DFT results

- YTeO in Cmce, orthorhombic: r2SCAN+rVV10 density of states within about 0.4 eV of the Fermi level 0.187 states/eV per atom
- GeO, Al_Ge center in a sheet, 25% Al-doped: DFT-LDA computed widest gap near the Fermi level 1.526 eV, computed gap between filled and empty levels 0.275 eV
- Pd5AgP in P4/mmm, tetragonal, Pt_Ag center, 1/4 substitution: r²SCAN density of states within about 0.4 eV of the Fermi level 0.503 states/eV per atom
- Ba2PdGe in R3m, (11-20) surface, 9.0 Å film: vdW-DF3-opt1 (remark: doubtful: it includes the strain energy of another functional's geometry) surface energy 0.63 J/m²
- CoMoP2 in P63/mmc, neutral Co-on-P antisite, 32-atom cell, from the pure elements: GGA-PBEsol (remark: doubtful) defect formation energy 3.02 eV
- Hf4FePt in P4/mcc, tetragonal, O_i^{0} center, 24-site supercell: vdW-DF2 density of states within about 0.4 eV of the Fermi level 0.975 states/eV per atom
- Sc5CuS8 in F-43m, cubic, He_i^{0} center, 28-site supercell: r2SCAN0 computed widest gap near the Fermi level 2.960 eV, computed gap between filled and empty levels 2.960 eV
- In3AlAs2Sb2 in P3m1, trigonal, (11-20) slab, 8.8 Å slab: HSE computed smallest direct gap 1.635 eV
- Nb3WC4 in R-3m, rhombohedral: WC (remark: doubtful: it includes the strain energy of another functional's geometry) energy of formation -0.48 eV per atom
- RbScS2 in R3m, rhombohedral: MACE-MPA-0 (machine-learned potential) volume 24.8 Å³ per atom [experimental value: RbScS2 (R-3m): volume 23.98 Å³/atom (293 K, diffraction)]
- Rb2ScInCl6 in R-3, rhombohedral, Cl_i^{0} center, 30-site supercell: r2SCAN0 computed gap between filled and empty levels 2.395 eV, net spin moment of the cell 1 μB, largest spin moment on one atom 0.302 μB
- SrSeO3 in Pnma, orthorhombic, (100) slab, 6.2 Å slab: r2SCAN+D3(BJ)-ATM surface energy 0.42 J/m²